Al2 Sr1 Te4 (space group I422), neutral vacancy on the Al sublattice (V_{Al}), 28-atom cell | TASK | net spin moment of the cell 1 μB | largest spin moment on one atom 0.185 μB
C1 Ge5 Si2 (space group Cmm2), neutral Ge on the C site (Ge_{C}), 32-atom cell | DFT-PBEsol | density of states within about 0.4 eV of the Fermi level 0.071 states/eV per atom
Al1 Li1 O2 (space group I4₁/amd) | DFT-PBEsol | volume 8 Å³/atom [experimental value: Al1 Li1 O2 (P41212): volume 10.52 Å³/atom (diffraction)]
(11-20) Ag1 Pt3 surface (space group R-3m), 4.1 Å film | DFT-r2SCAN | surface energy 1.9 J/m2